Calculations on orthorhombic Pb3ZrTiRuO9 [Amm2] (under biaxial strain of -1.2% in the (100) plane) with r2SCAN meta-GGA yield a density of states N(E) averaged over approximately EF ± 0.4 eV of 0.121 states/eV per atom, a near-EF spin polarization of -92.61 %, a largest atomic spin magnetic moment of 1.208 μB, a total energy per atom referenced to zero strain of 3.197 meV atom⁻¹ and a ⟨σ∥⟩ (tension positive) of -3.357 GPa.
Calculations on monoclinic C8H8Br4 [P21/c] (P = 1.5 GPa) with PET-OMat-S+D3(BJ) (machine-learned potential) (remark: without LO-TO splitting) yield a highest phonon wavenumber at q = 0 (without LO–TO splitting) of 3057 cm⁻¹.
Calculations on cubic Ca2ScBiO6 [Fm-3m] with LAK yield an electron effective mass m* of 0.53 m0.
Calculations on tetragonal BaZnSb2 [P4/nmm] with HSE12s yield a calculated band gap Eg of 0.00 eV.
Calculations on Fe7Ni [I4/mmm] with DFT (PBEsol) yield an a-axis lattice constant of 3.954 Å, a unit-cell edge length c of 11.26 Å, a D_calc of 8.481 g/cm3 and an average nearest-neighbour interatomic distance of 2.422 Å.
Calculations on tetragonal Co3Mo2Al [P4/mmm] (same cell size and shape as Ti3Mo2Al) with r2SCAN meta-GGA yield a net magnetic moment μ of 0.98 Bohr magnetons per atom.
Calculations on cubic KHgF3 [Pm-3m] with DFT (PBEsol) yield a D_calc of 5.319 g/cm3, an average nearest-neighbour interatomic distance of 2.450 Å, an a-axis lattice constant of 4.525 Å and a mean bond length between the Hg site and its 6 nearest neighbours of 2.262 Å.
With EV93, we obtain for monoclinic Mg2ZrHfN4 [P2/m] (remark: doubtful) an electron effective mass m* of 0.37 m0.
With r2SCAN+rVV10, we obtain for monoclinic Ga2Se2S [Cm] (same cell size and shape as Sb2Se2S) (remark: doubtful: a control may not isolate what it is meant to, or may not be quite as described) a calculated band gap Eg of 0.79 eV.
With DFT-LDA, we obtain for tetragonal Na2NiCl5 [I4mm] (remark: doubtful: it includes the strain energy of another functional's geometry) a heat of formation of -1.24 eV atom⁻¹.
With DFT-LDA, we obtain for tetragonal Ag3BiSe4 [I-42m] a density of states N(E) averaged over approximately EF ± 0.2 eV of 0.568 states/eV per atom.
In the lab, Mn3Sn (P63/mmc) shows a volume of 15.77 Å³/atom (diffraction). Calculations on cubic Mn3Sn [Fm-3m] with BEEF-vdW (remark: not the ground state) yield an atomic volume of 14.6 Å^3/atom.
With TM, we obtain for tetragonal V5CoSi2 [P-4m2] a density of states N(E) averaged over approximately EF ± 0.2 eV of 0.759 states/eV per atom.
Calculations on rhombohedral Zr5Al2C3 [R-3m] with MS1 yield a density of states N(E) averaged over approximately EF ± 0.2 eV of 0.275 states/eV per atom.
With GFN1-xTB (tight binding), we obtain for tetragonal TaPt7 [I4/mmm] an atomic volume of 16.7 Å^3/atom.
Calculations on trigonal FeCoSn [P3m1] with PET-OMat-S (machine-learned potential) yield a compression modulus of 140 GPa.